Calculated properties

ThCr2Si2-type LaCo2P2 in I4/mmm, (101) surface, 7.1 Å film by DFT (LDA) => net moment 0.00 μB per atom
Ti5TaAl2C4 in P-3m1, neutral Ta vacancy, 48-atom cell by PBEsol+DMFT => largest lasting moment of a d shell in the paramagnet 0.064 μB, largest instantaneous moment of a d shell 1.530 μB
VMo2 in P2_1/m, (0 0 1) face, 14.9 Å thin film by DFT-PBEsol => work function 4.19 eV
Ti4Ni3PtGe4 in P-43m by DFT (r2SCAN) => transverse speed of sound in a polycrystal 3.338 km/s, elastic Debye temperature 443.7 K
manganese diantimonide in Pa-3, (1 1 1) face, 11.2 Å thin film by DFT (r2SCAN) => work function 4.58 eV
AlP3 in R-3m by hybrid DFT (HSE06) (remark: doubtful: it includes the strain energy of another functional's geometry) => energy of formation -0.25 eV per atom
SnGeSi6 in P3m1, neutral Ge interstitial, 32-atom cell, from the pure elements by r2SCAN+rVV10 => defect formation energy 3.63 eV
geikielite (magnesium titanate) in R-3, cadmium dopant on a titanium site (Cd_Ti), x_Cd = 7.14% by DFT-PBEsol => net spin moment of the cell 2 μB, largest spin moment on one atom 0.295 μB
AgCu3 in P4/mmm, (110) surface, 9.5 Å film by r2SCAN+SOC => work function 4.44 eV
NbCo2Te3 in P21/m, neutral Te vacancy (next to 3 Co and 2 Nb), 24-atom cell, from the pure elements by DFT (LDA) (remark: doubtful: it includes the strain energy of another functional's geometry) => defect formation energy 3.18 eV
PbTe2 in Pa-3, neutral Te vacancy, 24-atom cell, Pb-rich by DFT-PBEsol => defect formation energy 0.59 eV
Cu2HgSiTe4 in Pmn21 by PET-MAD-S 1.6+D3(BJ) (machine-learned potential) => energy of formation -0.12 eV per atom
MnCr3Al4B4 in Cm by DFT (r2SCAN) (remark: doubtful: it includes the strain energy of another functional's geometry) => energy of formation -0.25 eV per atom
Ta2Mo3 in R-3m, (0001) face, 9.3 Å thin film by DFT (r2SCAN) => mean distance to the nearest neighbour 2.648 Å, distance between the film's outermost nuclei 7.938 Å, shortest distance between two atoms 2.544 Å
IrPdNi2Si2 in P4mm, aluminum dopant on a silicon site (Al_Si) (next to 1 Ir, 4 Ni and 4 Pd), 1 out of 8 by r2SCAN+SOC (remark: doubtful: it includes the strain energy of another functional's geometry) => substitution energy 0.41 eV
copper antimony disulfide in P-1, nickel dopant on a copper site (Ni_Cu) (2-fold site), 1 out of 8 by DFT (r2SCAN) => lattice constant a 4.882 Å, lattice constant b 6.340 Å, lattice constant c 12.31 Å, mean distance from the doped site to its 2 nearest neighbours 2.243 Å, change in volume per atom -1.624 %
Ir8Co in I4/mmm, (1 0 0) face, 12.1 Å thin film by DFT (r2SCAN) (remark: doubtful) => work function 4.86 eV
Ba5Ta4O15 in P-3m1 by SevenNet-l3i5 (machine-learned potential) => volume 14.9 Å³ per atom [observed: volume = 14.29 Å³/atom (298 K, diffraction)]
Ag2Cu in P4/nmm, (001) surface, 11.1 Å film by DFT-PBEsol => surface energy 1.13 J/m²
Ba2SnBi2 in P4/mbm, (1 0 0) face, 21.0 Å thin film by hybrid DFT (HSE06) (remark: doubtful: it includes the strain energy of another functional's geometry) => surface energy 0.28 J/m²
IrCuB in Fdd2, (1 0 0) face, 8.6 Å thin film by r2SCAN+SOC (remark: doubtful: it includes the strain energy of another functional's geometry) => surface energy 2.13 J/m²
Hf4GaAsN2 in P-6m2, (11-20) surface, 6.6 Å film by hybrid DFT (HSE06) => work function 3.41 eV
SnSi3Ge4C8 in Fmm2 by PET-OMat-S (machine-learned potential) => energy of formation 0.21 eV per atom
RuCo7Si8 in R3, neutral cobalt vacancy (V_Co) (site 2 of 3), pure-element reservoirs, 32-atom supercell by OFR2 (remark: doubtful: it includes the strain energy of another functional's geometry) => defect formation energy 1.32 eV
Hf2MoZn2 in Cmmm by hybrid DFT (HSE06) => density of states within about 0.2 eV of the Fermi level 0.551 states/eV per atom
Ta10CoIr in C2/m by SevenNet-l3i5 (machine-learned potential) => energy of formation -0.10 eV per atom
BaPt2Sb2 in C2/m, (110) surface, 9.5 Å film by vdW-DF2 => work function 4.04 eV
Sn2Si5CGe6 in P1, neutral carbon on the germanium site (C_Ge) (site 5 of 6), pure-element reservoirs, 28-atom supercell by vdW-DF2 (remark: doubtful: it includes the strain energy of another functional's geometry) => defect formation energy 0.65 eV
Mg2Mo3O8 in P63mc by hybrid DFT (HSE06) (remark: doubtful: the cell's symmetry or starting geometry may have kept it from a lower structure) => density of states within about 0.4 eV of the Fermi level 0.000 states/eV per atom
MgCd2Se3 in Imm2, neutral cadmium vacancy (V_Cd), 30 atoms per supercell by DFT-PBEsol (remark: doubtful) => net spin moment of the cell 0.203 μB, largest spin moment on one atom 0.036 μB
Ni8Te in I4/mmm by SevenNet-0 (machine-learned potential) => elastic constant C44 69.50 GPa, Poisson's ratio (Hill average) 0.372, longitudinal speed of sound in a polycrystal 5.271 km/s, transverse speed of sound in a polycrystal 2.382 km/s, elastic Debye temperature 352.4 K
Ti3InN in C2/m, (1 0 0) face, 4.4 Å thin film by DFT (r2SCAN) => surface energy 1.62 J/m²